zinc-blende ZnS (+2.4% biaxial strain in the (001) plane, other dimensions held) was studied in DFT (LDA), where its CBM effective mass equals 0.16 m_0. As measured, unstrained ZnS (F-43m) has an electron mass of 0.2 m_e (infrared cyclotron resonance in pulsed fields).
MoWS4 (P-6m2, no. 187) (+2.4% biaxial strain in the (0001) plane) was studied in GFN1-xTB (tight binding) (remark: doubtful: it relaxed to a cell whose proportions differ from the given one's by over 8%), where its CBM effective mass equals 0.78 m_0.
Within DFT-r2SCAN, ScAl2B5As8 (Cm) is found to have a CBM effective mass of 0.26 m_0.
AlGa2InO6 (R3, no. 146) (+1% biaxial strain in the (0001) plane) was studied in DFT-PBE, where its CBM effective mass equals 0.23 m_0.
AlGa2N3 (Cm, no. 8) (-4.5% biaxial strain in the (100) plane, other dimensions held) was studied in DFT-PBE, where its CBM effective mass equals 0.25 m_0.
Ge3Si3N8 (Cc, no. 9) (at 5 GPa) was studied in DFT-r2SCAN, where its CBM effective mass equals 0.40 m_0.
Within LDA (VWN), Zn3MgO4 (Pmm2, no. 25) is found to have a CBM effective mass of 0.20 m_0.
AlGa3P4 (R3m, no. 160) (at 6 GPa) was studied in DFT-PBE, where its CBM effective mass equals 0.40 m_0.
Ga2AlP2As (P3m1) was studied in DFT (LDA), where its CBM effective mass equals 0.09 m_0.
cesium silver bismuth bromide (Fm-3m, no. 225) was studied in GLLB-SC, where its CBM effective mass equals 0.29 m_0.
Ba2CaTi3O9 (P-3m1) (on the lattice of Ba2SrTi3O9) was studied in LDA+U, where its CBM effective mass equals 0.62 m_0.
Within optB88-vdW, 2H-molybdenum ditelluride (+1.5% biaxial strain in the (0001) plane, other dimensions held) is found to have a CBM effective mass of 0.81 m_0.
Within DFT-PBEsol, lead metaniobate (R3, no. 146) (-0.5% biaxial strain in the (0001) plane) (remark: doubtful) is found to have a CBM effective mass of 5.01 m_0.
Within GFN1-xTB (tight binding), germanium carbide (P6_3/mmc, no. 194) (remark: doubtful: it relaxed to a cell whose proportions differ from the given one's by over 8%) is found to have a CBM effective mass of 0.37 m_0.
SiGe (R3m, no. 160) was studied in rSCAN, where its CBM effective mass equals 0.26 m_0.
TiSiC2 (P3m1, no. 156) (+1.2% biaxial strain in the (0001) plane) was studied in DFT (LDA) (remark: doubtful), where its CBM effective mass equals 0.28 m_0.
Zr3HfO8 (C2/m, no. 12) was studied in DFT-r2SCAN, where its CBM effective mass equals 0.90 m_0.
Within DFT-r2SCAN, GaInO3 (R3m) is found to have a CBM effective mass of 0.16 m_0.
Within DFT-r2SCAN, Zr2PbBaO6 (Amm2, no. 38) is found to have a CBM effective mass of 0.66 m_0.
Within DFT (LDA), aluminum sulfide (R3, no. 146) is found to have a CBM effective mass of 0.25 m_0.
Within DFT (LDA), GeSiN2O (Cc, no. 9) (+3% biaxial strain in the (010) plane) is found to have a CBM effective mass of 0.45 m_0.
tin selenide (Cmcm, no. 63) (-1.5% uniaxial strain along [100], other dimensions held) was studied in rVV10, where its CBM effective mass equals 0.23 m_0.
Cs2Al2Br3Cl3 (Fmm2) was studied in DFT (LDA), where its CBM effective mass equals 0.33 m_0.
MgZnTe2 (P3m1) (-2.4% biaxial strain in the (0001) plane) was studied in GLLB-SC, where its CBM effective mass equals 0.15 m_0.
Ti2LuCsO6 (Amm2, no. 38) (at 1.5 GPa) was studied in revTPSS (remark: doubtful), where its CBM effective mass equals 1.27 m_0.
Within DFT-PBEsol, SnTiZn2O6 (R3, no. 146) (+1.5% uniaxial strain along [0001], other dimensions held) is found to have a CBM effective mass of 1.27 m_0.
Within DFT (LDA), sulvanite-type copper niobium sulfide (-1% uniaxial strain along [001]) is found to have a CBM effective mass of 1.18 m_0.
AuCs3S (P6_3/mmc, no. 194) was studied in DFT-r2SCAN, where its CBM effective mass equals 0.60 m_0.
AlIn2P2As (Imm2, no. 44) (-3% uniaxial strain along [010]) was studied in DFT-PBE, where its CBM effective mass equals 0.09 m_0.
Within DFT-PBEsol, HfTiZr2O8 (I-42m) (+3% biaxial strain in the (100) plane, other dimensions held) is found to have a CBM effective mass of 2.77 m_0.
lutetium niobate (P-4m2, no. 115) was studied in revPBE (remark: doubtful), where its CBM effective mass equals 0.59 m_0.
β-NaFeO2-type magnesium silicon nitride was studied in mBJ, where its CBM effective mass equals 0.39 m_0.